HfMoWTiO8 [Pm] was studied in AM05, where its density of states N(E) averaged over approximately EF ± 0.4 eV equals 0.500 states/eV per atom, its spin polarisation of the electronic states near the Fermi level equals 13.56 % and its maximum site-projected spin moment equals 0.900 μB.
Within optB86b-vdW, Cu2GaAlO4 [P-3m1] (+1.2% biaxial strain in the (10-10) plane) is found to have a calculated minimum vertical band gap of 2.090 eV.
LaNiBN [P4/nmm] was studied in r²SCAN, where its density of states N(E) averaged over approximately EF ± 0.2 eV equals 0.435 states/eV per atom.
Within PBEsol+D3(BJ), Ga2AlAs3 [Imm2] (+2% biaxial strain in the (001) plane) is found to have a calculated minimum vertical band gap of 0.786 eV.
Within PBEsol, thallium gallium ditelluride [P4/mmm] is found to have a density of states N(E) averaged over approximately EF ± 0.2 eV of 0.579 states/eV per atom and a mean magnitude of the group velocity on the Fermi surface of 5.066 10⁵ m/s.
γ-CuBr [F-43m] (+1% biaxial strain in the (001) plane) was studied in PBEsol, where its lowest optical phonon frequency at Γ (imaginary shown as negative) equals 139.6 1/cm.
Cs4Ge3S3 [Fmm2] (at 1.5 GPa) was studied in r²SCAN, where its mean atomic volume equals 34.2 A^3/atom.
IrPt3Al6 [P3m1] was studied in PBEsol, where its calculated band gap equals 0.00 eV.
A sheet of Hf2Pt2Se3S5 was studied in PBEsol, where its E_vac − E_VBM equals 5.64 eV.
Within PET-OMAD-S+D3(BJ) (machine-learned potential), MgZn2O3 [Cmc2_1] is found to have a mean atomic volume of 11.6 A^3/atom.
Within LDA, beta′-AgZn [Pm-3m] is found to have a density of states N(E) averaged over approximately EF ± 0.2 eV of 0.243 states/eV per atom and a mean magnitude of the group velocity on the Fermi surface of 14.66 10⁵ m/s.
Within PW91, wurtzite indium monoantimonide is found to have a mean atomic volume of 36.7 A^3/atom. Measurements on InSb (F-43m) find a volume of 34.12 Å³/atom (diffraction).
simple cubic elemental bismuth was studied in PBE, where its density of states N(E) averaged over approximately EF ± 0.2 eV equals 0.584 states/eV per atom.
La3Sc2N5 [C2/m] (+0.5% biaxial strain in the (001) plane) was studied in PBEsol, where its calculated band gap equals 0.00 eV.
Co5Pd [Cm] (no spin) was studied in LDA, where its calculated band gap equals 0.00 eV.
silver aluminium oxide [Pna2_1] (-2.4% biaxial strain in the (010) plane) was studied in MACE-MPA-0 (machine-learned potential), where its strain energy equals 5.639 meV/atom and its ⟨σ∥⟩ (tension positive) equals -2.830 GPa.
Mo2Re2ZnAl [Cm] (+3.6% biaxial strain in the (100) plane) was studied in PBEsol, where its lattice constant a equals 9.179 angstrom, its b lattice parameter equals 3.238 angstrom, its lattice constant c equals 6.500 angstrom, its mass density equals 12.08 g/cm³, its mean NN distance equals 2.660 angstrom and its shortest Zn–neighbor distance in the first coordination shell equals 2.712 angstrom.
BaHgF2Cl2 [R-3m] was studied in SevenNet-l3i5 (machine-learned potential), where its E_form equals -1.93 eV per atom.
Within GFN1-xTB (tight binding), GeSi2N4 [Pm] (+1.2% biaxial strain in the (100) plane) is found to have an orientationally averaged effective hole mass (harmonic average) of 2.003 mₑ, a strain energy of 3.213 meV/atom and a ⟨σ∥⟩ (tension positive) of 3.657 GPa.
Within PBEsol, InAlPAs [R3m] is found to have a lattice constant a of 4.073 angstrom, a lattice constant c of 20.08 angstrom, a mass density of 4.277 g/cm³, a mean NN distance of 2.470 angstrom, a shortest Al–neighbor distance in the first coordination shell of 2.442 angstrom and a longest center-to-vertex distance in the Al coordination polyhedron of 2.447 angstrom.
PbSi5C3Ge3 [P3m1] (on the lattice of NbSi5C3Ge3) was studied in rev-vdW-DF2, where its calculated band gap equals 0.00 eV.
In2PAs [R3m] was studied in HSE06, where its calculated minimum vertical band gap equals 0.385 eV.
Pb2Sn4SSe5 [Cm] was studied in SCAN, where its mean atomic volume equals 28.0 A^3/atom.
Within MACE-MPA-0 (machine-learned potential), HfZrTi2O8 [P422] (-3% uniaxial strain along [110]) is found to have a mean atomic volume of 10.7 A^3/atom.
Within LDA, LiInOTe [Pmm2] (+0.8% biaxial strain in the (001) plane) is found to have a mean atomic volume of 20.0 A^3/atom.
Within PET-OMat-S (machine-learned potential), GeSiO4 [P2_1] (+0.75% shear strain between [001] and [010]) is found to have a strain energy of 0.162 meV/atom and a stress in shear of 0.427 GPa.
disodium acetylide [I4_1/acd] (+1.5% biaxial strain in the (001) plane) was studied in PBE, where its strain energy equals 1.532 meV/atom and its ⟨σ∥⟩ (tension positive) equals 0.933 GPa.
Within r²SCAN, SrAgSH [P4/nmm] is found to have an E_form of -0.94 eV per atom.
LuInGa2O6 [P-3m1] (on the lattice of ScInGa2O6) was studied in HSE06, where its calculated minimum vertical band gap equals 4.072 eV.
In2TlScBr6 [Fm-3m] (at 8 GPa) was studied in PBEsol, where its mean atomic volume equals 28.8 A^3/atom.
Sn2Ge2SSe3 [Pm] (+1.8% shear strain between [010] and [001]) was studied in mBJ, where its orientationally averaged effective hole mass (harmonic average) equals 0.417 mₑ.
Within r²SCAN, Ba3Ti2SnO9 [Cmmm] (at 10 GPa) is found to have a lattice constant a of 5.617 angstrom, a b lattice parameter of 16.85 angstrom, a lattice constant c of 3.983 angstrom, a mass density of 6.787 g/cm³, a mean NN distance of 2.122 angstrom and a shortest Ba–neighbor distance in the first coordination shell of 2.737 angstrom.